First-principles data

1. rhombohedral AlSe (0001) surface (R3̄m, No. 166): r2SCAN+rVV10 ionization potential 5.8 eV
2. CaNiGe2O6 (C2/c), (110) surface: r2SCAN ionization potential 6.5 eV
3. Rh2O3(II)-type Fe₂O₃ (100) surface: r2SCAN+U ionization potential 5.8 eV [experiment: Fe2O3 (hematite (alpha, corundum type), R-3c): ionisation energy = 6.6 eV (film, photoelectron spectroscopy)]
4. Mg2GeO4 (Imma), (110) surface: r2SCAN ionization potential 6.0 eV
5. monoclinic GdMoO₄Cl (001) surface (C2/m, No. 12): r2SCAN ionization potential 8.6 eV
6. orthorhombic NaHgAsO₄ (100) surface (Cmcm, No. 63): r2SCAN ionization potential 6.4 eV
7. beta-YF₃ (311) surface: r2SCAN ionization potential 8.1 eV
8. triclinic Fe₂B₂O₅ (102̄) surface (P1̄, No. 2): r2SCAN+U ionization potential 4.8 eV